DFT results

With PBE, we obtain for CoNiB₂ (Pmn2₁, orthorhombic) (-1% uniaxial strain along [100]) a near-Fermi-level density of states (DOS, window half-width ≈ 0.2 eV) of 0.455 states/eV per atom, a strain-induced change in total energy of 0.678 meV per atom and a uniaxial tensile stress (negative in compression) of -2.989 GPa.

Calculations on La₂BiSb₃ (Aem2, orthorhombic) (-3% biaxial strain in the (001) plane) with PET-MAD-S 1.6 (machine-learned potential) yield a strain-induced change in total energy of 17.90 meV per atom and a ⟨σ_∥⟩ (tension positive) of -3.221 GPa.

Measurements on AlN (F-43m) find a highest zone-centre phonon of 646 cm⁻¹ (film, infrared spectroscopic ellipsometry). Calculations on cubic AlN (F4̄3m, cubic) (-1% biaxial strain in the (111) plane) with PW91 (remark: without LO-TO splitting) yield a highest-frequency Γ mode without LO–TO splitting of 657 cm⁻¹.

As measured, CoNi3 (Fm-3m) has a saturation moment per atom of 0.9 μB (extrapolated to 0 K and infinite field, magnetic induction). With r2SCAN, we obtain for CoNi3 (P63/mmc) a net magnetization of 1.0 μ_B/atom.